Simulation summary

## CaAs$_{2}$O$_{6}$ (space group P$\bar{3}$1m), start: r²SCAN
G0W0 from r2SCAN results
minimum direct gap from r²SCAN-based G₀W₀: 7.16 eV
E$_{g}$,dir − E$_{g}$ (G0W0 on r2SCAN): 0.34 eV

## Sr$_{2}$Ta$_{2}$O$_{7}$ (strontium tantalum oxide) (space group Cmcm), start: r²SCAN
G0W0 from r2SCAN results
minimum direct gap from r²SCAN-based G₀W₀: 5.09 eV
E$_{g}$,dir − E$_{g}$ (G0W0 on r2SCAN): 0.02 eV
experimental value: band gap = 4.6 eV

## Hf$_{3}$GeO$_{8}$ (space group I$\bar{4}$2m), start: r²SCAN
G0W0 from r2SCAN results
minimum direct gap from r²SCAN-based G₀W₀: 7.13 eV
E$_{g}$,dir − E$_{g}$ (G0W0 on r2SCAN): 0.22 eV

## ZnBe2Te3 (space group Cc), start: r²SCAN
G0W0 from r2SCAN results
minimum direct gap from r²SCAN-based G₀W₀: 3.53 eV
E$_{g}$,dir − E$_{g}$ (G0W0 on r2SCAN): 0.34 eV

## MgHfN$_{2}$ (magnesium hafnium nitride) (space group I4$_{1}$/amd), start: r²SCAN
G0W0 from r2SCAN results
minimum direct gap from r²SCAN-based G₀W₀: 1.93 eV
E$_{g}$,dir − E$_{g}$ (G0W0 on r2SCAN): 0.00 eV

## Sn3GeTe4 (space group R3m), start: r²SCAN
G0W0 from r2SCAN results
minimum direct gap from r²SCAN-based G₀W₀: 0.37 eV
E$_{g}$,dir − E$_{g}$ (G0W0 on r2SCAN): 0.00 eV

## KBiO$_{2}$ (potassium bismuth oxide) (space group C2/c), start: r²SCAN
G0W0 from r2SCAN results
minimum direct gap from r²SCAN-based G₀W₀: 3.64 eV
E$_{g}$,dir − E$_{g}$ (G0W0 on r2SCAN): 0.00 eV

## ScIn3S6 (space group R3), start: r²SCAN
G0W0 from r2SCAN results
minimum direct gap from r²SCAN-based G₀W₀: 2.61 eV
E$_{g}$,dir − E$_{g}$ (G0W0 on r2SCAN): 0.14 eV

## AcNbO$_{4}$ (actinium niobium oxide) (space group Cmc2$_{1}$)
G0W0 from r2SCAN results
minimum direct gap from r²SCAN-based G₀W₀: 4.69 eV
E$_{g}$,dir − E$_{g}$ (G0W0 on r2SCAN): 0.14 eV

## Mg$_{2}$AsN$_{3}$ (space group Cmc2$_{1}$), start: r²SCAN
G0W0 from r2SCAN results
minimum direct gap from r²SCAN-based G₀W₀: 4.80 eV
E$_{g}$,dir − E$_{g}$ (G0W0 on r2SCAN): 0.09 eV

## MgZrN2 (space group I41/amd), start: r²SCAN
G0W0 from r2SCAN results
minimum direct gap from r²SCAN-based G₀W₀: 1.60 eV
E$_{g}$,dir − E$_{g}$ (G0W0 on r2SCAN): 0.00 eV

## ScGaN2 (space group Pna21), start: r²SCAN
G0W0 from r2SCAN results
minimum direct gap from r²SCAN-based G₀W₀: 4.56 eV
E$_{g}$,dir − E$_{g}$ (G0W0 on r2SCAN): 0.00 eV